First-principles data

rutile manganese(IV) oxide, +2% uniaxial strain parallel to [001]
functional: PBEsol
N(E) within ~0.2 eV of E_F: 0.230 states/eV per atom
maximum site-projected spin moment: 2.462 Bohr magnetons
applied uniaxial stress (σ > 0 for tension): 7.066 GPa
observed: unstrained MnO2 (rutile, P42/mnm): ordered moment = 2.34 μB (for Mn, neutron scattering)

LaAlO3 (lanthanum aluminum oxide) in R-3, pressure: 4.5 GPa
functional: PBEsol
volume: 11.9 A^3/atom
observed: LaAlO3 (Pm-3m) at ambient pressure: volume = 11.11 Å³/atom (diffraction)